Task: estimate the r²SCAN result for VMo₂Cr (P4/nmm) (without spin polarization).
Answer: mean atomic volume 14.0 A^3/atom

Task: estimate the r²SCAN result for KLaRuH₆ (F-43m).
Answer: mean atomic volume 11.9 A^3/atom

Task: estimate the r²SCAN result for ordered Ga₁.₅Al₀.₅O₃ (Cm).
Answer: mean atomic volume 10.2 A^3/atom

Q: What does r²SCAN give for CaAl₅P₃ (P2₁/m)?
A: The mean atomic volume is 20.4 A^3/atom.

Task: estimate the r²SCAN result for NiSc2Ti3N6 (C2/m).
Answer: mean atomic volume 10.7 A^3/atom

Q: What does r²SCAN give for GaV₄O₈ (C2)?
A: The mean atomic volume is 10.8 A^3/atom.

In the lab, PtGe (Pnma) shows a volume of 16.08 Å³/atom (diffraction).
Q: What does r²SCAN give for PtGe (P2₁3)?
A: The mean atomic volume is 16.5 A^3/atom.

Task: estimate the r2SCAN+rVV10 result for Ti₃As₄ (C2/m).
Answer: mean atomic volume 17.4 A^3/atom

Task: estimate the r²SCAN result for LiMgIrH₆ (P-31c).
Answer: mean atomic volume 11.6 A^3/atom

Task: estimate the r2SCAN+U result for Ni₂InGaO₅ (P-1).
Answer: mean atomic volume 10.8 A^3/atom

Task: estimate the r2SCAN+rVV10 result for MoMn3As3 (P2/m).
Answer: mean atomic volume 16.5 A^3/atom

Q: What does r2SCAN+rVV10 give for CuW₂O₇ (C2/c)?
A: The mean atomic volume is 11.4 A^3/atom.

Q: What does r²SCAN give for Ni₆Ir (P6₃/m)?
A: The mean atomic volume is 11.2 A^3/atom.

Q: What does r²SCAN give for LaCoHf₂N₄ (P2/c)?
A: The mean atomic volume is 13.1 A^3/atom.

Q: What does r²SCAN give for GeBO3 (C2)?
A: The mean atomic volume is 15.6 A^3/atom.

Q: What does r2SCAN+rVV10 give for Y₂PtPS (P6₃/mmc) (without spin polarization)?
A: The mean atomic volume is 19.9 A^3/atom.